Calculated properties

Within r2SCAN meta-GGA, V₄InGeN₂ (P6̄m2, #187) is found to have an average volume per atom of 12.3 Å^3/atom.
TiVAl₂ (P4/mmm, #123) was studied in r2SCAN+SOC, where its average volume per atom equals 15.0 Å^3/atom.
Within HSE06 hybrid DFT, Rh₂AgCu₃ (P4/mmm, #123) (remark: doubtful) is found to have an average volume per atom of 13.7 Å^3/atom.
MgCu₂SiS₂Se₂ (C2, #5) was studied in r2SCAN meta-GGA, where its average volume per atom equals 20.2 Å^3/atom.
AlBiO4 (Cmmm) was studied in GGA-PBEsol, where its average volume per atom equals 11.2 Å^3/atom.
Within PET-MAD-S 1.6 (machine-learned potential), MoAs₂ (C2/m, #12) (-1.6% equibiaxial strain in (001)) is found to have an average volume per atom of 16.8 Å^3/atom. Measurements on unstrained MoAs2 (C2) find a volume of 16.77 Å³/atom (diffraction).
W₃Te₄ (P6₃/m, #176) (-1.5% [11̄00] uniaxial strain) was studied in SOGGA, where its average volume per atom equals 22.7 Å^3/atom.
Z-phase NbCrN (-1% [001] uniaxial strain) was studied in r2SCAN meta-GGA, where its average volume per atom equals 11.0 Å^3/atom. In the lab, unstrained NbCrN (P4/nmm) shows a volume of 11.36 Å³/atom (diffraction).
FrGaO₂ (I4̄2d, #122) (-2.4% equibiaxial strain in (001)) was studied in GGA-PBEsol, where its average volume per atom equals 17.9 Å^3/atom.
Within EAM (force field), CuTaAl₆ (P4/mmm, #123) is found to have an average volume per atom of 16.0 Å^3/atom.
Within DFT-LDA, Si₂S₃O (C2, #5) is found to have an average volume per atom of 19.3 Å^3/atom.
Within r2SCAN meta-GGA, In₅AlAs₆ (P3m1, #156) is found to have an average volume per atom of 27.5 Å^3/atom.
ordered ScSi₀.₅Ge₀.₅Te₃ (R3, #146) was studied in HSE06+D3(BJ), where its average volume per atom equals 28.5 Å^3/atom.
ordered MgTe₀.₂₅Se₀.₇₅ (Pm3̄m, #221) (-1% equibiaxial strain in (111)) was studied in PBEsol+D3(BJ)-ATM, where its average volume per atom equals 20.7 Å^3/atom.
ZnO (F-43m) was studied in DFT-LDA, where its average volume per atom equals 11.4 Å^3/atom. Measurements on ZnO (P63mc) find a volume of 11.90 Å³/atom (293 K, diffraction).
ordered Mg₀.₅Cd₀.₅S₀.₅Se₀.₅ (P3m1, #156) (-1.5% equibiaxial strain in (0001)) was studied in GGA-PBEsol, where its average volume per atom equals 24.9 Å^3/atom.
moganite (SiO2) (C2/c) was studied in non-SCC DFTB (tight binding), where its average volume per atom equals 12.5 Å^3/atom. In the lab, SiO2 (C2/c) shows a volume of 12.67 Å³/atom (298 K, diffraction).
TiNi₂ (Fd3̄m, #227) was studied in HSE06 hybrid DFT, where its average volume per atom equals 12.2 Å^3/atom.
Within SevenNet-0 (machine-learned potential), CaScCu₂Pb₂ (P3̄m1, #164) is found to have an average volume per atom of 22.8 Å^3/atom.
Within r2SCAN meta-GGA, InBr (Fm3̄m, #225) is found to have an average volume per atom of 36.4 Å^3/atom. Experiment gives InBr (Cmcm) a volume of 32.67 Å³/atom (diffraction).
Within GGA-PBEsol, Al₄NPAs₂ (P4̄2m, #111) (+2% equibiaxial strain in (001)) is found to have an average volume per atom of 18.7 Å^3/atom.
Within GGA-PBEsol, NaGaO2 (R-3m) (+2% biaxial strain in the (0001) plane) is found to have an average volume per atom of 10.7 Å^3/atom. As measured, unstrained NaGaO2 (Pna21) has a volume of 13.12 Å³/atom (diffraction).
Within MS2, MgZrPdCu (F4̄3m, #216) is found to have an average volume per atom of 16.6 Å^3/atom.
Within MACE-MPA-0 (machine-learned potential), RbAlBr₃Cl₃ (P1, #1) is found to have an average volume per atom of 39.8 Å^3/atom.